Calculated properties

| formula | symmetry | case | method | remark | result | measured |
|---|---|---|---|---|---|---|
| cubic francium cesium lead fluoride FrCsPb2F6 | Fm-3m, no. 225 | - | PBEsol+SOC | - | mh* (harmonic average over directions) 0.314 mₑ | - |
| rhombohedral lanthanum molybdenum oxide La3MoO6 | R-3, no. 148 | - | r2SCAN | not the ground state; doubtful: two programs disagree under PBEsol | largest local magnetic moment (spin contribution) 2.014 μB | - |
| rock-salt lanthanum monophosphide | Fm-3m, no. 225 | - | BEEF-vdW | - | cell volume per atom 27.9 Å³ per atom | volume 27.18 Å³/atom (diffraction) |
| monoclinic potassium thallium lead iodide KTlPbI4 | Cm, no. 8 | - | PBEsol | - | static dielectric constant κ 15.9 | - |
| famatinite InGa3As4 | - | external pressure of 3 GPa | CHGNet 0.3.0 (machine-learned potential) | without LO-TO splitting | highest phonon wavenumber at q = 0 (without LO–TO splitting) 192 cm^-1 | - |
| tetragonal Sc2O2BrI | P4mm, no. 99 | - | rev-vdW-DF2 | - | C33 34.50 GPa; C44 7.15 GPa; ν_VRH 0.265 | - |
| orthorhombic Nb2Ti2CN2 | Imm2, no. 44 | - | optB88-vdW | - | formation energy from the elements -1.28 eV atom⁻¹ | - |
| trigonal Al6P3AsSb2 | P3m1, no. 156 | - | PBEsol | - | arithmetic mean of the Voigt and Reuss shear moduli 33.91 GPa; E_VRH 87.43 GPa; C11 115.8 GPa; C12 49.76 GPa; C13 36.81 GPa; C33 144.2 GPa | - |
| tetragonal barium hafnium ruthenium arsenide BaHfRuAs2 | I-4m2, no. 119 | - | SevenNet-0 (machine-learned potential) | - | C44 15.51 GPa; ν_VRH 0.391; polycrystalline longitudinal sound velocity 3.047 km/s; transverse acoustic velocity vT in polycrystalline form 1.289 km/s; Debye temperature from elastic wave velocities 151.2 K | - |
| Heusler LiAg2In | Fm-3m, no. 225 | - | LDA | - | electronic DOS in a window of about ±0.2 eV centered on the Fermi energy 0.263 states/eV per atom; Fermi velocity averaged over the Fermi surface 12.87 10⁵ m/s | - |
| LaNb2Ru3 | P4/mmm | - | PBEsol | - | formation energy from the elements -0.20 eV atom⁻¹ | - |
| monoclinic Cu2CdSiO4 | C2/m, no. 12 | in the Cu2ZnSiO4 lattice | PBE0 | - | theoretical minimum direct energy gap 3.743 eV | - |
| tetragonal intermetallic Au3AgCu2 | P4/mmm, no. 123 | - | LDA | doubtful: it relaxed to a cell whose proportions differ from the given one's by over 8% | electronic DOS in a window of about ±0.2 eV centered on the Fermi energy 0.281 states/eV per atom | - |
| orthorhombic intermetallic La2TaNb3Co4 | C222, no. 21 | - | PBEsol | - | minimum optical phonon frequency ω_min at the Γ point (imaginary modes negative) 69.64 cm^-1 | - |
| rhombohedral zirconium nitride Zr2N | R-3m, no. 166 | - | LDA | - | cell volume per atom 15.6 Å³ per atom | - |
| B1 cadmium monoxide | - | -1.6% biaxial strain parallel to (001) | PBEsol | - | theoretical electronic band gap 0.00 eV | unstrained CdO (Fm-3m): optical gap 2.5 eV (direct) |